Simulation summary

Crystal	Symmetry	System	Method	Atomic volume [A^3/atom]	measured
MnP-type PtSi	-	+1% biaxial strain in the (001) plane	DFT-PBE	16	unstrained PtSi (Pnma): volume = 14.79 Å³/atom (diffraction)
Cd3MgS2Se2	P3m1	-	DFT-PBE	27	-
InAlSe2Te	R3m	-	vdW-DF-C09	25	-
layered NiLiO2	R-3m	-	SevenNet-0 (machine-learned potential)	9	-
YCu4Al8 intermetallic	I4/mmm	+1.5% biaxial strain in the (001) plane	PET-OMAD-S (machine-learned potential)	15	-
PtNi3Cu2Al4 intermetallic	P3m1	+0.5% biaxial strain in the (10-10) plane	PW91	14	-
strontium titanium nickel antimonide SrTiNi2Sb2	R3m	-	BLYP	23	-
hafnium platinum sulfide HfPtS4	C2/m	-	PBE+D3(BJ)	20	-